Calculated properties

When an isolated sheet of bismuth tribromide in C2/m, #12 (1L) is calculated with DFT-LDA, the electron band mass is 0.55 m_e. We ran MEAM (force field) on rock-salt aluminium nitride and found that its cell volume per atom is 8.6 Å3/atom. Experiment gives AlN (P63mc) a volume of 10.43 Å³/atom (diffraction). When Ga4As3N in P-43m, #215 is calculated with revPBE (remark: doubtful), the near-Fermi-level density of states (DOS, window half-width ≈ 0.4 eV) is 0.093 states/eV per atom. When GeSiO4 in Pc is calculated with DFT (PBEsol), the calculated maximum gap around the Fermi energy is 4.510 eV and the calculated energy separation between the highest filled and lowest empty states is 4.510 eV.